{"formula": "Lu2Sc2Si3", "sg": "P-6m2", "case": "at 4 GPa", "xc": "WC", "density of states within about 0.2 eV of the Fermi energy [states/eV per atom]": 0.641}
{"formula": "FeB", "sg": "Pnma", "case": "-4.5% uniaxial strain along [100], other dimensions held", "xc": "GGA-PBEsol", "density of states within about 0.2 eV of the Fermi energy [states/eV per atom]": 0.808, "spin polarisation near the Fermi level [%]": -82.43, "largest on-site spin moment [μ_B]": 1.075, "ΔE vs. the undeformed cell [meV/atom]": 21.40, "uniaxial tensile stress (negative in compression) [GPa]": -19.87, "measured": "unstrained FeB (Pnma): ordered moment = 1.1 μB (for Fe, 4 K, magnetisation)"}
{"formula": "Sn₂Au₃Pd₃", "sg": "Pmm2", "case": "(001) biaxial strain, ε = -0.8%", "xc": "GGA-PBEsol", "density of states within about 0.2 eV of the Fermi energy [states/eV per atom]": 0.412, "ΔE vs. the undeformed cell [meV/atom]": 0.850, "⟨σ∥⟩ (tension positive) [GPa]": -0.767}
{"formula": "WTaS₄", "sg": "P-6m2", "case": "(0001) biaxial strain, ε∥ = +3%, ε⊥ = 0", "xc": "r2SCAN+D3(BJ)", "density of states within about 0.2 eV of the Fermi energy [states/eV per atom]": 0.417, "ΔE vs. the undeformed cell [meV/atom]": 29.19, "⟨σ∥⟩ (tension positive) [GPa]": 7.929}
{"formula": "InBP2", "sg": "P-6m2", "case": "on the lattice of GaBP2", "xc": "DFT-LDA", "density of states within about 0.2 eV of the Fermi energy [states/eV per atom]": 0.100}
{"formula": "AlCu₂Ni", "sg": "F-43m", "xc": "LAK", "density of states within about 0.2 eV of the Fermi energy [states/eV per atom]": 0.404, "average electron speed at the Fermi level [10⁵ m/s]": 8.118}
{"formula": "CeTl₃F₆", "sg": "Fm-3m", "case": "at 2 GPa", "xc": "WC", "density of states within about 0.2 eV of the Fermi energy [states/eV per atom]": 0.951, "spin polarisation near the Fermi level [%]": 77.24, "largest on-site spin moment [μ_B]": 0.633}
{"formula": "Fe₂CaSrO₆", "sg": "P4/mmm", "xc": "GGA-PBE", "density of states within about 0.2 eV of the Fermi energy [states/eV per atom]": 0.212, "spin polarisation near the Fermi level [%]": -28.75, "largest on-site spin moment [μ_B]": 2.700}